Computed values

Within PET-OMat-S (machine-learned potential), tetragonal Co4CuIn3 [P4/mmm, No. 123] is found to have an arithmetic mean of the Voigt and Reuss shear moduli of 45.17 GPa, a Hill-averaged Young's modulus of 120.6 GPa, an elastic stiffness c11 of 141.1 GPa, an elastic stiffness c12 of 113.2 GPa, an elastic stiffness c13 of 104.8 GPa and an elastic stiffness c33 of 170.2 GPa. tetragonal Al2Se3 [I41md, No. 109] was studied in MACE-MPA-0 (machine-learned potential), where its arithmetic mean of the Voigt and Reuss shear moduli equals 11.90 GPa, its Hill-averaged Young's modulus equals 30.92 GPa, its elastic stiffness c11 equals 58.64 GPa, its elastic stiffness c12 equals 14.50 GPa, its elastic stiffness c13 equals 11.49 GPa and its elastic stiffness c33 equals 42.41 GPa. orthorhombic YTaO4 [Cmc21, No. 36] was studied in SevenNet-l3i5 (machine-learned potential), where its arithmetic mean of the Voigt and Reuss shear moduli equals 63.50 GPa, its Hill-averaged Young's modulus equals 158.6 GPa, its Hill-averaged Poisson ratio equals 0.249, its aggregate compressional wave velocity V_P equals 5.297 km/s, its polycrystalline transverse sound velocity equals 3.062 km/s and its Debye temperature from elastic constants equals 423.5 K. As measured, YTaO4 (P2/c) has a Young's modulus of 182 GPa (film, nanoindentation). Within DFT (PBEsol), Mg3Al2S6 [R3] (on the lattice of Mg3Al2Se6) is found to have an arithmetic mean of the Voigt and Reuss shear moduli of 19.52 GPa, a Hill-averaged Young's modulus of 46.93 GPa, an elastic stiffness c11 of 54.23 GPa, an elastic stiffness c12 of 14.44 GPa and an elastic stiffness c13 of 10.50 GPa. Within PET-OMat-S (machine-learned potential), A15 Nb3Al [Pm-3n, No. 223] is found to have an arithmetic mean of the Voigt and Reuss shear moduli of 30.19 GPa, a Hill-averaged Young's modulus of 84.63 GPa, an elastic stiffness c11 of 180.0 GPa, an elastic stiffness c12 of 125.5 GPa, an elastic stiffness c44 of 32.31 GPa and a Hill-averaged Poisson ratio of 0.402. Within SevenNet-l3i5 (machine-learned potential), Ta2WCo5Ni4 [Pmm2] is found to have an arithmetic mean of the Voigt and Reuss shear moduli of 75.32 GPa, a Hill-averaged Young's modulus of 204.6 GPa, a Hill-averaged Poisson ratio of 0.358, an aggregate compressional wave velocity V_P of 5.261 km/s, a polycrystalline transverse sound velocity of 2.473 km/s and a Debye temperature from elastic constants of 361.2 K. Within SevenNet-0 (machine-learned potential), Y2ScCu9 [R-3m] is found to have an arithmetic mean of the Voigt and Reuss shear moduli of 24.67 GPa, a Hill-averaged Young's modulus of 68.50 GPa, an elastic stiffness c11 of 134.1 GPa, an elastic stiffness c12 of 87.39 GPa, an elastic stiffness c13 of 80.12 GPa and an elastic stiffness c33 of 155.2 GPa. tetragonal Ag2Li2TiS4 [I-42m, No. 121] was studied in DFT (PBEsol), where its arithmetic mean of the Voigt and Reuss shear moduli equals 16.02 GPa, its Hill-averaged Young's modulus equals 43.32 GPa, its elastic stiffness c11 equals 75.79 GPa, its elastic stiffness c12 equals 33.33 GPa and its elastic stiffness c13 equals 40.05 GPa. Within PET-OMat-S (machine-learned potential), tetragonal Mg2Sc2Au [I4/mmm, No. 139] is found to have an arithmetic mean of the Voigt and Reuss shear moduli of 24.71 GPa, a Hill-averaged Young's modulus of 64.12 GPa, an elastic stiffness c11 of 76.97 GPa, an elastic stiffness c12 of 33.40 GPa, an elastic stiffness c13 of 48.36 GPa and an elastic stiffness c33 of 60.81 GPa. monoclinic PbTiO3 [P21/m, No. 11] was studied in DFT (PBEsol), where its arithmetic mean of the Voigt and Reuss shear moduli equals 32.38 GPa, its Hill-averaged Young's modulus equals 79.46 GPa, its Hill-averaged Poisson ratio equals 0.227, its aggregate compressional wave velocity V_P equals 3.718 km/s and its polycrystalline transverse sound velocity equals 2.209 km/s. When PbTiO3 (P4mm) is measured, the Young's modulus is 81 GPa (298 K). When PbTiO3 (phase not stated) is measured, the Poisson's ratio is 0.2 (approximate, ceramic with PbTiO3 main phase). SrTaNiAs2 [I-4m2] was studied in MACE-MPA-0 (machine-learned potential), where its arithmetic mean of the Voigt and Reuss shear moduli equals 23.75 GPa, its Hill-averaged Young's modulus equals 64.13 GPa, its elastic stiffness c11 equals 112.8 GPa, its elastic stiffness c12 equals 58.12 GPa, its elastic stiffness c13 equals 48.18 GPa and its elastic stiffness c33 equals 108.4 GPa. tetragonal Ag7Cu [I4/mmm, No. 139] was studied in GFN1-xTB (tight binding), where its arithmetic mean of the Voigt and Reuss shear moduli equals 22.38 GPa, its Hill-averaged Young's modulus equals 62.86 GPa, its elastic stiffness c11 equals 128.7 GPa, its elastic stiffness c12 equals 100.8 GPa, its elastic stiffness c13 equals 99.34 GPa and its elastic stiffness c33 equals 131.3 GPa. Within SevenNet-0 (machine-learned potential), rhombohedral CaTl2Se2O8 [R-3m, No. 166] is found to have an arithmetic mean of the Voigt and Reuss shear moduli of 2.91 GPa, a Hill-averaged Young's modulus of 8.15 GPa, an elastic stiffness c11 of 37.09 GPa, an elastic stiffness c12 of 29.90 GPa, an elastic stiffness c13 of 4.37 GPa and an elastic stiffness c33 of 10.03 GPa. Pd3AuZn [C2/c] was studied in PET-OMat-S (machine-learned potential), where its arithmetic mean of the Voigt and Reuss shear moduli equals 34.11 GPa, its Hill-averaged Young's modulus equals 94.91 GPa, its Hill-averaged Poisson ratio equals 0.391, its aggregate compressional wave velocity V_P equals 3.924 km/s, its polycrystalline transverse sound velocity equals 1.660 km/s and its Debye temperature from elastic constants equals 223.6 K. HfTiNbSn [P4mm] was studied in PET-MAD-S 1.6 (machine-learned potential), where its arithmetic mean of the Voigt and Reuss shear moduli equals 34.11 GPa, its Hill-averaged Young's modulus equals 93.31 GPa, its elastic stiffness c11 equals 137.2 GPa, its elastic stiffness c12 equals 123.5 GPa, its elastic stiffness c13 equals 84.81 GPa and its elastic stiffness c33 equals 198.3 GPa. Within DFT (PBEsol), monoclinic NaHO is found to have an arithmetic mean of the Voigt and Reuss shear moduli of 16.56 GPa, a Hill-averaged Young's modulus of 41.79 GPa, an aggregate compressional wave velocity V_P of 4.912 km/s and a Debye temperature from elastic constants of 423.0 K.